## ZnReF6 (R-3)
vdW-DF-cx+U+SOC results
largest local magnetic moment (spin contribution): 2.382 μ_B
maximum on-site orbital magnetic moment (absolute value): 0.152 μ_B

## CsMnTe₂ (P-1)
r2SCAN+rVV10 results
largest local magnetic moment (spin contribution): 4.049 μ_B

## CrN (I4/mmm)
HISS results
largest local magnetic moment (spin contribution): 2.587 μ_B
experiment: CrN (orthorhombic antiferromagnetic, Pnma): ordered moment 2.36 μB (for Cr, neutron diffraction)

## Cd₆ZnS₄Se₃ (R3m), Sb_{S} (site 3 of 4), 1 of 12 replaced
r2SCAN meta-GGA results
largest local magnetic moment (spin contribution): 0.304 μ_B

## NaNpCO₅ (Pmn2₁), (100) slab, 7.3 Å slab
HISS results
largest local magnetic moment (spin contribution): 1.543 μ_B

## NiTa₂O₆ (P4₂/mnm)
LDA+U results
largest local magnetic moment (spin contribution): 1.776 μ_B
experiment: ordered moment 1.93 μB (for Ni, at 2 K, by neutron diffraction, on a powder)

## PbCuF₄ (C2/m), (100) slab, 11.7 Å slab
DFT (PBEsol) results
largest local magnetic moment (spin contribution): 0.685 μ_B

## Cs₂VF₂Br₄ (I4/mmm)
DFT (PBEsol) results
largest local magnetic moment (spin contribution): 0.928 μ_B

## Mn₂ZrWO₈ (Cmmm), (100) slab, 9.7 Å slab
r2SCAN meta-GGA results
remark: not the ground state
largest local magnetic moment (spin contribution): 4.180 μ_B

## MnAgAl₂ (P4/mmm), (110) slab, 9.8 Å slab
DFT (PBEsol) results
largest local magnetic moment (spin contribution): 2.900 μ_B

## ZnIn2MnO6 (R3)
r2SCAN meta-GGA results
largest local magnetic moment (spin contribution): 2.675 μ_B

## HfV2O7 (Pa-3), C substituting for O (next to 2 V), 1 in 28
optB88-vdW results
remark: doubtful: differences from other cells or methods may come from unequal k-meshes, smearings or other settings
largest local magnetic moment (spin contribution): 1.392 μ_B

## SrCrF₄ (I4/mcm)
DFT (PBEsol) results
largest local magnetic moment (spin contribution): 3.161 μ_B

## V4SeS7 (P3m1)
HSE06+D3(BJ) results
largest local magnetic moment (spin contribution): 1.222 μ_B

## In₇AlAs₈ (R3m), V_{As}⁰ (site 4 of 8), 48 atoms per supercell
Hartree-Fock results
largest local magnetic moment (spin contribution): 0.185 μ_B

## CaInVF₆ (P312), Liᵢ⁰, 27 atoms per supercell
DFT (PBEsol) results
largest local magnetic moment (spin contribution): 1.873 μ_B

## K₁₆BC₁₅ (P2)
DFT (PBEsol) results
largest local magnetic moment (spin contribution): 0.165 μ_B

## VHfTaO₆ (P4₂nm), (100) slab, 4.7 Å slab
DFT (PBEsol) results
largest local magnetic moment (spin contribution): 1.386 μ_B

## CsCl-type ScCo
PBEsol+SOC results
largest local magnetic moment (spin contribution): 0.262 μ_B
maximum on-site orbital magnetic moment (absolute value): 0.011 μ_B

## TlCdCrCl₆ (P312), (11-20) slab, 9.7 Å slab
r2SCAN+rVV10 results
largest local magnetic moment (spin contribution): 2.815 μ_B

## Ba₃SSe₂ (C2/c), As_{S}, 1 of 6 replaced
HSE06 hybrid DFT results
remark: doubtful: two programs disagree under PBEsol
largest local magnetic moment (spin contribution): 0.674 μ_B

## Ga₂AlBP₄ (P3m1), V_{Ga}⁰ (site 1 of 2), 32 atoms per supercell
DFT (PBEsol) results
largest local magnetic moment (spin contribution): 0.323 μ_B

## LiNbO3-type MgTiO₃, W_{Mg}, 1 of 8 replaced
HSE06 hybrid DFT results
remark: doubtful: the result may have an error that comes from the set-up or the analysis
largest local magnetic moment (spin contribution): 1.386 μ_B

## Zn₂₆FeSe₂₇ (F-43m)
DFT (PBEsol) results
largest local magnetic moment (spin contribution): 3.194 μ_B